Simulation summary

## MgZn2O3 (P3m1), +1.5% biaxial strain in the (0001) plane
DFT-PBE results
remark: without LO-TO splitting
highest Γ-point phonon frequency: 554 cm-1

## Cu₂ScN₂I (I4̄m2, tetragonal)
BLYP results
remark: without LO-TO splitting
highest Γ-point phonon frequency: 487 cm-1

## NbP (I4₁md, tetragonal), under biaxial strain of +1.5% in the (100) plane, other dimensions fixed
PET-MAD-S 1.6 (machine-learned potential) results
remark: without LO-TO splitting
highest Γ-point phonon frequency: 343 cm-1
experimental value: unstrained NbP (non-centrosymmetric body-centred tetragonal (NbAs type), I41md): highest zone-centre phonon 389.2 cm⁻¹ (single crystal, 300 K, polarized micro-Raman)

## Ti₂TaWCo₈ (R3m, rhombohedral)
SevenNet-0 (machine-learned potential) results
remark: without LO-TO splitting
highest Γ-point phonon frequency: 379 cm-1

## K2GeF6 (P-3m1), -1% uniaxial strain along [0001]
DFT-PBEsol results
remark: without LO-TO splitting
highest Γ-point phonon frequency: 583 cm-1
experimental value: unstrained K2GeF6 (P-3m1): highest zone-centre phonon 630 cm⁻¹ (powder, Raman)

## InAl₃AsSb₃ (R3m, rhombohedral)
SevenNet-l3i5 (machine-learned potential) results
remark: without LO-TO splitting
highest Γ-point phonon frequency: 305 cm-1

## h-MgO, +1.5% [0001] uniaxial strain
DFT-PBE results
remark: without LO-TO splitting
highest Γ-point phonon frequency: 508 cm-1
experimental value: unstrained MgO (rocksalt, Fm-3m): highest zone-centre phonon 396 cm⁻¹ (single crystal, 300 K, infrared spectroscopic ellipsometry)

## TiSi (Cmmm, orthorhombic), [010], [001] shear strain component = +1.12%
PET-OMAD-S (machine-learned potential) results
remark: without LO-TO splitting
highest Γ-point phonon frequency: 368 cm-1

## InAlN2 (P3m1), +0.5% uniaxial strain along [0001]
DFT-PBEsol results
remark: without LO-TO splitting
highest Γ-point phonon frequency: 702 cm-1

## Ag₂GaAlS₄ (I4̄, tetragonal)
PET-OMAD-S (machine-learned potential) results
remark: without LO-TO splitting
highest Γ-point phonon frequency: 420 cm-1

## HfZrS₂Se₂ (P3̄m1, trigonal)
r2SCAN+rVV10 results
remark: without LO-TO splitting
highest Γ-point phonon frequency: 333 cm-1

## rock-salt ZrS (Fm3̄m, cubic)
MACE-MPA-0 (machine-learned potential) results
remark: without LO-TO splitting
highest Γ-point phonon frequency: 227 cm-1